Calculations on Ti incorporated on the Hf sublattice (8-fold site) in Hf5Si3N (P63/mcm) (1-in-20 replacement) with DFT-PBE yield a lattice parameter along the a axis of 7.809 Å, a length of lattice vector c of 5.521 Å, a mean dopant-site bond length (CN = 8) of 2.697 Å and a ΔV/V (per-atom volumes) of -0.863 %.

Calculations on the (11-20) surface plane of wurtzite gallium monophosphide (P63mc) (film 5.7 angstroms in thickness) with rSCAN yield an ionization potential (IP) of 6.0 eV. Measurements on GaP (F-43m) find an ionisation energy of 6.05 eV.

With DFT-PBEsol, we obtain for ordered Al0.75In0.25P (P-43m) a volume of 22 Å^3/atom.

Calculations on LiInTe2 (P3m1) with DFT-PBE (remark: without LO-TO splitting) yield a top zone-centre optical mode of 336 cm⁻¹.

Calculations on the (11-20) surface plane of ordered PbS0.8Se0.2 (R-3m) (film 8.4 angstroms in thickness) with DFT (LDA) (remark: doubtful: it includes the strain energy of another functional's geometry) yield an E_surf of 0.5 J m-2.

Calculations on Sb incorporated on the Te sublattice in Cd3SeTe2 (Imm2) (doped with 25% antimony) with DFT-PBEsol yield a lattice parameter along the a axis of 4.362 Å, a b lattice parameter of 13.54 Å, a length of lattice vector c of 6.484 Å, a mean dopant-site bond length (CN = 4) of 2.756 Å and a ΔV/V (per-atom volumes) of -0.656 %.

With optB88-vdW, we obtain for the neutral Pt vacancy in PtSTe (P3m1) (27-atom simulation cell) an average DOS within approximately ±0.4 eV of the Fermi level of 0.348 states/eV per atom.

Calculations on the (100) surface plane of monoclinic gallium sesquioxide (film 18.2 angstroms in thickness) with DFT-PBE yield a CBM depth below vacuum of 5.1 eV. Experiment gives it an electron affinity of 4 eV (single crystal, (100) face, photoemission spectroscopy).

Calculations on the (010) surface of HfTiN (Cmmm) (11.2 Å film) with AM05 (remark: doubtful: it includes the strain energy of another functional's geometry) yield an E_surf of 3.0 J m-2.

Calculations on the (010) surface plane of diniobium pentoxide (Pmmn) (film 6.5 angstroms in thickness) with DFT-PBE yield a calculated band-gap energy of 2.0 eV. In experiments on Nb2O5 (phase not stated), the band gap is 3.4 eV (n-type).

Calculations on the (110) surface plane of half-Heusler titanium cobalt antimonide (F-43m) (film 8.3 angstroms in thickness) with DFT-r2SCAN yield a CBM depth below vacuum of 4.1 eV.

With DFT-PBE, we obtain for the (11-20) surface plane of AlInNSb (R3m) (film 7.9 angstroms in thickness) an average nearest-neighbor distance of 2.127 Å, a slab thickness d between the centres of the outermost atoms of 7.350 Å and a closest atom–atom distance of 1.811 Å.

Calculations on a neutral O interstitial in tellurium (Pm-3m) (32-atom simulation cell) with DFT-PBE yield an average DOS within approximately ±0.4 eV of the Fermi level of 0.590 states/eV per atom.

Calculations on a neutral Co vacancy in CoCl2 (C2/m) (36-atom cell, Co-rich) with rVV10 yield a defect formation enthalpy ΔHf of 1.3 eV.

With DFT-PBEsol, we obtain for the (010) surface of In2Ga3As4Sb (Cm) (4.2 Å film) an average nearest-neighbor distance of 2.476 Å, a slab thickness d between the centres of the outermost atoms of 3.071 Å and a closest atom–atom distance of 2.412 Å.

Calculations on the (001) surface of Mo (Im-3m) (6.3 Å film) with DFT-r2SCAN (remark: doubtful: it includes the strain energy of another functional's geometry) yield an E_surf of 3.4 J m-2. In experiments on Mo (Im-3m), the mean surface energy is 1.96 J/m² (solid-vapor, at the melting point).

Calculations on the (11-20) surface of Nb2SC MAX phase (P63/mmc) (4.9 Å film) with DFT-PBEsol yield an average nearest-neighbor distance of 2.222 Å, a slab thickness d between the centres of the outermost atoms of 3.796 Å and a closest atom–atom distance of 2.111 Å.

With HSE06@PBE, we obtain for the (11-20) surface plane of w-boron nitride (P63mc) (film 10.2 angstroms in thickness) an ionization potential (IP) of 7.6 eV.

Calculations on the neutral Si vacancy in ordered Ge1.5Si1.5N4 (P-6) (28-atom simulation cell) with DFT-r2SCAN yield a mean outward relaxation of the nearest neighbours around the defect of 0.120 Å and a largest displacement of a host atom of 0.302 Å.

With SevenNet-l3i5 (machine-learned potential), we obtain for TiHfPbSrO6 (Pmmm) a volume of 13 Å^3/atom.

Calculations on the neutral F vacancy in CrCaF4 (I4/mcm) (24-atom supercell, referenced to the pure elements) with DFT-PBEsol yield a defect formation enthalpy ΔHf of 5.7 eV.

Calculations on Cl incorporated on the O sublattice (next to 1 Fe and 1 Nb) in barium ferroniobate (P4/mmm) (doped with 8.33% chlorine) with DFT-r2SCAN (remark: not the ground state) yield a lattice parameter along the a axis of 4.028 Å, a length of lattice vector c of 9.152 Å, a mean dopant-site bond length (CN = 2) of 2.623 Å and a ΔV/V (per-atom volumes) of 10.44 %.

With DFT-r2SCAN, we obtain for a 2D sheet of HfSSe (Cm) (1 monolayer) an ionization potential (IP) of 6.0 eV.

Calculations on the (11-20) surface plane of ordered Mg0.5Zn0.5O (P3m1) (film 9.8 angstroms in thickness) with revPBE yield a CBM depth below vacuum of 3.5 eV.